Calculated properties

At the DFT (PBEsol) level, MgZnSe$_{2}$ [R$\bar{3}$m, #166] (+1% (0001) biaxial strain) shows a cell volume per atom of 19.6 Å^3/atom.

At the HISS+SOC level, Be$_{2}$PbZnTe$_{4}$ [P3m1, #156] (fixed Be$_{2}$HgZnTe$_{4}$ cell) (remark: without LO-TO splitting) shows a highest Γ-point phonon frequency of 502 1/cm.

At the SevenNet-l3i5 (machine-learned potential) level, Cs$_{2}$Ga$_{2}$SeTe$_{3}$ [C2, #5] shows a cell volume per atom of 39.9 Å^3/atom.

According to vdW-DF-cx, Sn$_{2}$C [I$\bar{4}$m2, #119] has a N(E) within ~0.2 eV of E$_{F}$ of 0.383 states/eV per atom.

At the vdW-DF-cx level, 2H-WTe2 [P63/mmc] shows a calculated E$_{g}$ of 0.74 eV. Measurements on WTe2 (1T' monolayer, Pmn21) find a band gap of 0.06 eV (monolayer, film, ARPES).

According to HISS, TiZr$_{2}$Zn$_{3}$ [P4/mmm, #123] (remark: without LO-TO splitting) has a highest Γ-point phonon frequency of 243 1/cm.

According to MS2, Ti$_{3}$Ge [I4/mmm, #139] (remark: doubtful: it includes the strain energy of another functional's geometry) has an E$_{f}$ of -0.43 eV atom⁻¹.

At the HSE06 hybrid DFT level, PbAt2 [P63mc] shows a calculated E$_{g}$ of 2.11 eV.

According to r2SCAN meta-GGA, Ag$_{3}$Tl$_{3}$TeSe$_{5}$ [Cm, #8] has a cell volume per atom of 24.2 Å^3/atom.

According to r2SCAN meta-GGA, full-Heusler Co$_{2}$MnGa (+3% axial strain in the [111] direction) has a N(E) within ~0.2 eV of E$_{F}$ of 0.747 states/eV per atom, a mean Fermi velocity ⟨v$_{F}$⟩ of 2.267 10⁵ m/s, a spin polarization around the Fermi energy of 3.75 %, a largest single-site spin moment (m$_{max}$) of 3.058 Bohr magnetons, a strain energy per atom of 10.87 meV atom⁻¹ and a uniaxial stress (+ tensile, − compressive) of 9.452 GPa. Measurements on unstrained Co2MnGa (L21, Fm-3m) find an ordered moment of 3 μB (for Mn).

At the TASK level, Ba$_{3}$O$_{2}$Te [P$\bar{3}$m1, #164] shows a hole eff. mass (directional harmonic avg.) of 0.616 m₀.

At the DFT (PBEsol) level, In4GaAl3As8 [P-4m2] shows a bulk modulus of 63 GPa.